crystal & space group & system & theory & remark & highest Γ-point phonon frequency [cm⁻¹] & experimental value \\
\hline
wurtzite GaP & P63mc & +1% uniaxial strain along [11-20], other dimensions held & SevenNet-0+D3(BJ) (machine-learned potential) & without LO-TO splitting & 325 & unstrained GaP (zinc blende, F-43m): highest zone-centre phonon 367.3 cm⁻¹ (300 K, Raman scattering) \\